Computed values

Ge4Si (space group C2/m), (100) surface, 11.5 Å film, hydrogen-capped
functional: HSE06@PBE
theoretical smallest direct gap: 1.748 eV
expt.: Si0.2Ge0.8 (hexagonal (lonsdaleite, 2H) random alloy, P63/mmc): band gap = 0.57 eV (nanostructure, 4 K, photoluminescence)

rock-salt AlN, carbon at the nitrogen position, substituted fraction x = 1/16
functional: PBE+D3(BJ)
remark: doubtful
net spin moment of the cell: 0.343 μB
largest spin moment on one atom: 0.066 μB

gray tin (Sn), (110) slab, hydrogen-terminated film, 18.8 Å thick
functional: r2SCAN meta-GGA
remark: doubtful
density of states within about 0.2 eV of the Fermi level: 0.012 states/eV per atom

Cl12Cs4PbSn (space group P4/mmm)
functional: PBE+D3(BJ)
remark: doubtful: it includes the strain energy of another functional's geometry
formation energy: -1.59 eV/atom

ClCrO (space group Pmmn)
functional: LDA (VWN)
net magnetic moment: 1.00 μB/atom

B8Nb2TiZr (space group Cmmm)
functional: PET-OMat-S (machine-learned potential)
volume: 9.4 Å³/atom

Bi2SeTe2, neutral bismuth antisite on the tellurium site in a sheet, -1% in-plane biaxial strain, 35-atom supercell
functional: DFT (PBEsol)
height between the outermost atoms: 7.527 Å
mean outward shift of the defect site's first shell of neighbours: -0.080 Å
largest shift of a host atom: 0.081 Å

Al2CoNi (space group P4/mmm)
functional: DFT (PBE)
lattice constant a: 2.894 Å
lattice constant c: 5.688 Å
density: 5.983 g/cm³
mean distance to the nearest neighbour: 2.485 Å
shortest distance between two atoms: 2.477 Å

LiNaO6Ta2 (space group R3)
functional: SCAN
mean electron effective mass: 0.88 m_e

Mo2Te8TiV (space group Pm), 2D slab, 1-layer
functional: PBE+D3(BJ)
theoretical band gap: 0.00 eV

AsHg3ISSe3 (space group P63mc), 2D slab, 3 monolayers
functional: r2SCAN+D3(BJ)
remark: doubtful
ionization energy: 4.91 eV

CoCr, (110) surface slab, approx. thickness: 9 Å, orientation: {100} (parent cubic basis)
functional: DFT (PBE)
theoretical band gap: 0.00 eV

LaB2 (space group Fmmm)
functional: optB86b-vdW
theoretical band gap: 0.00 eV

LaMg2Ni(001) surface (space group Cmcm), 16.5 Å thick
functional: DFT (PBEsol)
mean distance to the nearest neighbour: 2.742 Å
distance between the film's outermost nuclei: 15.46 Å
shortest distance between two atoms: 2.645 Å

As2Hf12S19Se3 (space group P1), pair in the close arrangement
functional: DFT (PBE)
remark: doubtful: it includes the strain energy of another functional's geometry
interaction energy of the pair (negative for attraction): -1.037 eV

InN4Sc3 (space group Pmmm), neutral missing nitrogen atom (site 2 of 3), 32-atom supercell, referenced to the pure elements
functional: r2SCAN meta-GGA
remark: doubtful: it includes the strain energy of another functional's geometry
formation energy: 2.84 eV

CdHg2S6Zn3 (space group P1)
functional: r2SCAN meta-GGA
formation energy: -0.68 eV/atom

hexagonal B2Ti, neutral missing boron atom, supercell size: 24 atoms
functional: DFT-LDA
density of states within about 0.4 eV of the Fermi level: 0.273 states/eV per atom

SnCSi4 (space group P2/c)
functional: DFT (PBEsol)
energy of mixing from SnSi2 and CSi2 in the I41/amd structure: 98.24 meV/atom

Te4TiZr (space group P2/m), 2D slab, 1-layer
functional: DFT-LDA
remark: doubtful: the k-mesh, or the interpolation on it, may be too coarse
density of states within about 0.2 eV of the Fermi level: 0.332 states/eV per atom

L10 AuPd (space group P4/mmm)
functional: DFT (PBE)
bulk modulus: 155 GPa

MoO4Si (space group Cmmm)
functional: DFT (PBEsol)
lattice constant a: 6.348 Å
lattice constant b: 6.550 Å
lattice constant c: 2.685 Å
density: 5.594 g/cm³
mean distance to the nearest neighbour: 1.812 Å
mean distance from Mo to its 6 nearest neighbours: 2.010 Å

C3Ta2Zr(10-10) surface (space group P-3m1), 8.3 Å thick
functional: DFT (PBEsol)
mean distance to the nearest neighbour: 2.085 Å
distance between the film's outermost nuclei: 7.031 Å
shortest distance between two atoms: 1.990 Å

Si2N2O (space group Cmc21), neutral N vacancy, 30-atom cell
functional: r2SCAN meta-GGA
mean outward shift of the defect site's first shell of neighbours: -0.075 Å
largest shift of a host atom: 0.290 Å